{"formula": "rhombohedral Li2CsSb", "sg": "R-3m", "xc": "r2SCAN", "computed energy band gap [eV]": 0.92}
{"formula": "trigonal AlGa2BP4", "sg": "P3m1", "case": "+1.5% equibiaxial strain in (10-10)", "xc": "HSE06", "computed energy band gap [eV]": 1.32}
{"formula": "Cd4S3Te", "sg": "Pmn21", "xc": "HISS", "computed energy band gap [eV]": 2.35}
{"formula": "tetragonal FeLiF4", "sg": "I-4", "xc": "HISS", "computed energy band gap [eV]": 7.24}
{"formula": "cubic In2Ge2Te7", "sg": "Fd-3m", "xc": "WC", "computed energy band gap [eV]": 0.00}
{"formula": "SAt", "sg": "P-1", "case": "on the lattice of SeAt", "xc": "rVV10", "computed energy band gap [eV]": 0.35}
{"formula": "hexagonal sodium antimonide", "case": "pressure: 2 GPa", "expt.": "Na3Sb (α, P63/mmc) at ambient pressure: band gap 1.1 eV", "xc": "HSE06", "computed energy band gap [eV]": 1.24}
{"formula": "cubic Ga4Mn", "sg": "Im-3m", "case": "pressure: 8 GPa", "expt.": "Ga4Mn (Im-3m) at ambient pressure: band gap 0 eV (a metal, no gap)", "xc": "rMS-RPBEl", "computed energy band gap [eV]": 0.00}